Computed values

Within r2SCAN+rVV10, Tl$_{2}$PbZrSe$_{4}$ (C2/c, #15) is found to have a volume of 28.1 Å³/atom. In experiments on it, the volume is 27.93 Å³/atom (296 K, diffraction).